Calculated properties

Q: What does mBEEF give for cubic Li₂NaP in Fm3̄m?
A: The computed smallest direct gap is 3.711 eV.

Q: What does HSE06 give for YScO3 in Pnma?
A: The computed smallest direct gap is 6.336 eV.

Task: estimate the HSEsol result for monoclinic Sb₃AsS₂Se₄ in Cm.
Answer: computed smallest direct gap 0.650 eV

Task: estimate the GGA-PBEsol result for trigonal ZnCdMg₄O₆ in P3̄m1 (uniaxial [0001] strain of -0.8%).
Answer: computed smallest direct gap 2.246 eV

Q: What does HSE06 give for tetragonal Tl₂SCl₄IBr in I4mm (with the lattice vectors of Cs₂SCl₄IBr)?
A: The computed smallest direct gap is 2.622 eV.

Task: estimate the HSE06 result for monoclinic Rb₂LiNaS₂ in C2.
Answer: computed smallest direct gap 2.936 eV

Task: estimate the HSE06 result for monoclinic In₂C₃N₆ in C2/m.
Answer: computed smallest direct gap 2.917 eV

Task: estimate the HSE06 result for CdI2-type SiS₂ (sheared by +1.2% between the [112̄0] and [0001] axes).
Answer: computed smallest direct gap 2.881 eV

When Cd0.5Zn0.5S0.5Se0.5 (wurtzite, P63mc) is measured, the band gap is 2.45 eV (film, 300 K, optical transmission).
Q: What does r2SCAN0 give for monoclinic CdZnSSe in Cm (pressurized to 1 GPa)?
A: The computed smallest direct gap is 3.123 eV.

Q: What does r2SCANh give for orthorhombic Ga₂ScN₃ in Immm (with the lattice vectors of ScIn₂N₃)?
A: The computed smallest direct gap is 1.384 eV.

Q: What does HSE06 give for hexagonal AgYO₂ in P6₃/mmc (pressurized to 8 GPa)?
A: The computed smallest direct gap is 4.349 eV.

Q: What does HSE06+D3 give for Mg4Cl3FAt4 in I-42m?
A: The computed smallest direct gap is 2.587 eV.